Simulation summary

Ru4IrCo (P3m1); PET-OMat-S (machine-learned potential); mean atomic volume: 13 Å3/atom
ScPd2Ni (P4/mmm), spins alternating (001) planes; GGA-PBEsol; mean atomic volume: 14 Å3/atom
BaCrSe3 (Pm-3m), with the lattice vectors of BaMoSe3; GGA-PBEsol; theoretical energy gap: 0.0 eV
VZrCN (R3m); PET-OMAD-S (machine-learned potential) (remark: without LO-TO splitting); highest-frequency Γ mode without LO–TO splitting: 637 cm^-1
Ru2Co2Cu (I4mm); PET-OMat-S (machine-learned potential); enthalpy of formation: 0.2 eV/atom
VPd7 (I4/mmm), +3% biaxial strain in the (110) plane; GFN1-xTB (tight binding); strain energy: 15.89 meV per atom; average in-plane normal stress (+ tensile, − compressive): 5.516 GPa
PbHg3Te4 (I-42m); SCAN+rVV10 (remark: doubtful: the gap is so narrow that the bands may be inverted); electron effective mass m*: 0.16 m_0
C2H7N3O2 (P-1), -2.4% biaxial strain in the (010) plane; HSE06+D3; mean atomic volume: 8 Å3/atom; vs measured: unstrained C2H7N3O2 (P-1): volume 7.98 Å³/atom (293 K, diffraction)
dibarium trisilicate (P21); r²SCAN; electron effective mass m*: 0.47 m_0
ordered Ga0.5Al0.5As (P3m1); r²SCAN; electron effective mass m*: 0.13 m_0
HfVSb (I4/mmm), biaxially strained by +0.5% in the (110) plane; r²SCAN; N(E) within ~0.2 eV of E_F: 0.515 states/eV per atom; strain energy: 1.023 meV per atom; average in-plane normal stress (+ tensile, − compressive): 1.668 GPa
TiPt3S3Te4Se (Cm), +2.4% biaxial strain in the (100) plane, other dimensions held; r2SCAN+D3(BJ); ⟨d_NN⟩: 2.515 Å; minimum first-shell distance around S: 2.376 Å; distance from sulfur to the furthest atom in its first coordination sphere: 2.468 Å